Q: What does vdW-DF-cx give for CsCl-type TlCl?
A: The atomic volume is 27 Å³ per atom.
In the lab, it shows a volume of 29.68 Å³/atom (diffraction).

Task: estimate the r²SCAN result for L12-ordered CrPt₃.
Answer: cell parameter a 3.900 Å
Measurements on it find a = 3.874 Å (quoted Cr-Cr distance along the cube edge).